Simulation summary

| compound | space group | method | average volume per atom [Å³ per atom] | experiment |
|---|---|---|---|---|
| CaZnSi | P63/mmc | r2SCAN | 21.0 | - |
| rock-salt RbF | Fm-3m | r²SCAN0 | 22.1 | volume 22.43 Å³/atom (diffraction) |
| ScMg2Al | Pmmm | r2SCAN | 20.4 | - |
| CdAs2O6 | P-31m | r2SCAN | 11.1 | volume 10.91 Å³/atom (293 K, diffraction) |
| Cu11Nb6O26 | P-1 | r²SCAN+U | 11.9 | - |
| BaMnP2O7 | P21/c | r²SCAN+U | 14.1 | - |
| NaYP4O12 | C2/c | r²SCAN+rVV10 | 12.2 | - |
| Hf6Zr3N | Cmc21 | r2SCAN | 20.8 | - |